Calculated properties

formula, space group, theory, theoretical bandgap energy [eV], observed
CuAu-ordered In0.5Ga0.5P, P-4m2, PBE, 1.02, "In0.5Ga0.5P (alloy, F-43m): band gap 1.9 eV (295 K)"